Compound & Space group & measured & Method & Remark & Result \\
\hline
BeGeN$_2$ & Pmc2$_1$ & band gap 4.9 eV (powder, diffuse reflectance) & HSE06 hybrid DFT & - & computed least direct gap 4.81 eV; computed band gap with spin-orbit coupling 4.81 eV \\
SrAl$_2$S$_4$ (strontium thioaluminate) & I422 & - & HSE06 hybrid DFT & - & computed least direct gap 5.02 eV \\
alumotantite (aluminum orthotantalate) & - & - & HSE06 hybrid DFT & - & computed least direct gap 5.03 eV; computed band gap with spin-orbit coupling 4.98 eV \\
SrMg$_2$AlN$_3$ & Pnnm & - & HSE06 hybrid DFT & - & computed least direct gap 2.97 eV \\
Ca3SnO & P63/mmc & - & HSE06 hybrid DFT & - & computed least direct gap 1.04 eV; density 3.67 g/cm³ \\
ZrSb2O7 & C2/c & - & HSE06 hybrid DFT & - & computed least direct gap 3.44 eV; computed band gap with spin-orbit coupling 3.43 eV \\
TlTbS$_2$ & R$\bar{3}$m & - & HSE06 hybrid DFT & 4f levels left out & computed least direct gap 3.18 eV; computed band gap with spin-orbit coupling 2.00 eV \\
LaTaO4 & P2/c & - & r2SCAN meta-GGA & - & computed least direct gap 4.69 eV \\
Sc$_{10}$V$_4$O$_{25}$ & I$\bar{4}$ & - & r²SCAN+U & - & computed least direct gap 2.53 eV \\
NaGeSiN$_3$ & Cc & - & HSE06 hybrid DFT & - & computed least direct gap 3.58 eV \\
lutetium orthoaluminate perovskite & - & - & HSE06 hybrid DFT & - & computed least direct gap 7.76 eV; computed band gap with spin-orbit coupling 7.72 eV \\
Zr$_3$Pd$_3$CdAs$_2$ & Imm2 & - & HSE06 hybrid DFT & - & computed least direct gap 0.26 eV; computed band gap with spin-orbit coupling 0.27 eV \\
Sr$_4$Ga$_6$O$_{12}$(O$_2$) & R3 & - & HSE06 hybrid DFT & - & computed least direct gap 4.08 eV; computed band gap with spin-orbit coupling 4.06 eV; density 4.07 g/cm³; energy above competing phases 31 meV/atom \\
Cd2Au2O7 & Imma & - & HSE06 hybrid DFT & - & computed least direct gap 1.74 eV \\
Zn7HfPO4N5 & Cc & - & HSE06 hybrid DFT & - & computed least direct gap 2.57 eV; density 6.22 g/cm³; energy above competing phases 75 meV/atom \\
CsVO$_2$(SO$_4$) & Pbcm & - & r2SCAN meta-GGA & - & computed least direct gap 2.11 eV \\